Calculated properties

| crystal | symmetry | theory | cell volume per atom [Å3/atom] | expt. |
|---|---|---|---|---|
| tetragonal RhWTi2 | P4/mmm | PET-OMat-S (machine-learned potential) | 15 | - |
| monoclinic La3SbO3 | C2/m | DFT (PBEsol) | 21 | volume 22.02 Å³/atom (293 K, diffraction) |
| 12H-cadmium iodide | P-3m1 | HSE06+D3 | 37 | CdI2 (P3m1): volume 35.47 Å³/atom (diffraction) |
| orthorhombic Mo3TaNb12 | Amm2 | SG4 | 17 | - |
| rhombohedral Nb2Sr3O8 | R-3m | DFT (PBEsol) | 15 | - |
| orthorhombic SnMgCs2 | Cmcm | vdW-DF | 50 | - |
| Hf3S5Te | P31m | rVV10 | 25 | - |
| Mg2Hg8S2Te7Se | Pm | PET-MAD-S 1.6 (machine-learned potential) | 33 | - |
| monoclinic Nb8Ta3 | C2/m | r2SCAN meta-GGA | 18 | - |
| tetragonal Ni4IrSc5 | P4/mmm | r²SCAN+rVV10 | 16 | - |
| Sr2LuBiO6 | P21/c | DFT (PBEsol) | 14 | - |
| orthorhombic Cu3PtYLa3 | Pmm2 | MACE-MPA-0 (machine-learned potential) | 25 | - |
| orthorhombic Rb4IBr3F4 | Amm2 | SevenNet-l3i5 (machine-learned potential) | 29 | - |
| monoclinic NbTaRb6Se6Te2 | Cm | HSE06 hybrid DFT | 39 | - |
| tetragonal NdTeCl | P4/nmm | r2SCAN meta-GGA | 27 | - |
| orthorhombic VZnO3 | Pnma | MACE-MPA-0 (machine-learned potential) | 10 | - |
| WAu4 | I4/m | EAM (force field) | 17 | - |
| Ba6Ru2N6O | R-3 | SevenNet-0 (machine-learned potential) | 22 | - |
| Ti6Al2P | P-62m | r2SCAN meta-GGA | 16 | - |
| monoclinic ZnCuP2O7 | C2/c | r2SCAN meta-GGA | 11 | - |
| monoclinic SnIr2Sr2 | C2/c | PET-OMAD-S (machine-learned potential) | 24 | - |
| Cs2Rb2RhO4 | Cm | vdW-DF-cx | 22 | - |
| orthorhombic Mn2CrC | Cmcm | r2SCAN meta-GGA | 9 | - |
| tetragonal Hg3SnSe4 | I-42m | DFT (PBEsol) | 31 | - |